We ran r2SCAN+SOC on the (010) surface of HfZr3Nb (P-1) (14.0 Å film) and found that its computed band gap is 0.00 eV.
We ran HISS on a neutral vacant nickel site in AlNiCoNb (#216) (periodic cell with 32 atoms) and found that its density of states within about 0.4 eV of the Fermi level is 0.251 states/eV per atom, its spin polarisation near the Fermi level is 33.35 %, its net spin moment of the cell is 17.85 μB and its largest spin moment on one atom is 1.842 μB.
We ran PBEsol on P substituting for As (site 4 of 4) in Zr7As4 (P-1) (1 in 16) and found that its substitution energy is -0.48 eV.
We ran HSE06 on a neutral vacant silicon site (site 3 of 3) in ordered TiSi0.75Ge0.25 (#10) (periodic cell with 32 atoms) and found that its density of states within about 0.4 eV of the Fermi level is 0.443 states/eV per atom.
We ran PET-OMat-S (machine-learned potential) on the (111) surface of TbB6 (Pm-3m) (9.4 Å film) and found that its surface energy is 1.44 J/m².
When BaSi2 (P6/mmm) is calculated with LDA, the density of states within about 0.2 eV of the Fermi level is 0.591 states/eV per atom and the mean Fermi velocity is 5.607 10⁵ m/s.
When SrMoO4 (P21/c) is calculated with r2SCAN+rVV10, the volume is 15.2 Å³ per atom. In experiments on SrMoO4 (I41/a), the volume is 14.64 Å³/atom (298 K, diffraction).
When a 2D slab of Nb2CuSe6 (#12) (1L) is calculated with SCAN+rVV10, the density of states within about 0.2 eV of the Fermi level is 0.381 states/eV per atom.
When ZrYAs (100) (#139) (4.0 Å slab) is calculated with PBEsol, the surface energy is 1.55 J/m².
We ran OFR2 on Hf3Ca2O8 (100) (#12) (15.7 Å slab) and found that its ionization potential is 4.01 eV.
When Ni3Cs2S4 (110) (#69) (5.0 Å slab) is calculated with PBEsol, the largest spin moment on one atom is 0.581 μB.
We ran TPSSh on α-tin monosulfide (#62) and found that its computed widest gap near the Fermi level is 1.400 eV and its computed gap between filled and empty levels is 1.400 eV. Experimentally, it has a band gap of 1.08 eV (orthorhombic).
When a neutral vacant silver site (next to 2 Ag, 4 Al and 6 Zn) in Al2Zn4Ag3 (#12) (36-atom cell, chemical potentials of the pure elements) is calculated with PET-OMat-S (machine-learned potential), the formation energy is 0.51 eV.
We ran GAM on Cu2Au5 (#15) and found that its density of states within about 0.4 eV of the Fermi level is 0.296 states/eV per atom.
We ran r2SCAN+D3(BJ) on the (10-10) surface of CsKNaP (P-3m1) (4.5 Å film) and found that its surface energy is 0.30 J/m².
When In4NP2As (010) (#8) (10.1 Å slab) is calculated with PBEsol, the electron affinity is 4.54 eV.
We ran rev-vdW-DF2 on a neutral Ta vacancy in TaSiC2 (R3m) (28-atom cell) (remark: doubtful: the average over energy may be far from the value at the Fermi level itself, and can even change the other way) and found that its density of states within about 0.4 eV of the Fermi level is 0.253 states/eV per atom.
We ran r²SCAN on neutral antisite scandium on the tantalum sublattice in TaHf2ScC4 (#10) (periodic cell with 32 atoms) and found that its density of states within about 0.4 eV of the Fermi level is 0.207 states/eV per atom.
We ran r²SCAN on YbNiAl (P-62m) (remark: doubtful) and found that its density of states within about 0.2 eV of the Fermi level is 1.490 states/eV per atom.
When D022 Ni3Ta (100) (#139) (3.6 Å slab) is calculated with LDA, the density of states within about 0.2 eV of the Fermi level is 1.364 states/eV per atom.
We ran HSE06 on InZnAgSe3 (#8) and found that its computed widest gap near the Fermi level is 0.940 eV and its computed gap between filled and empty levels is 0.940 eV.
We ran HSE06 on strontium at the calcium position (site 2 of 2) in two-layer pseudowollastonite (calcium metasilicate) (1 of 6 replaced) and found that its lattice constant a is 11.89 Å, its lattice constant b is 6.951 Å, its lattice constant c is 10.59 Å, its mean distance from the doped site to its 8 nearest neighbours is 2.606 Å and its change in volume per atom is 2.182 %.
We ran r²SCAN on phosphorus at the nitrogen position (next to 6 Ti) in TiVCN (#160) (1 of 8 replaced) and found that its substitution energy is 4.28 eV.
When a 2D slab of V2MgO2F8 (#12) (1L) is calculated with HSE06+D3(BJ), the computed band gap is 5.49 eV.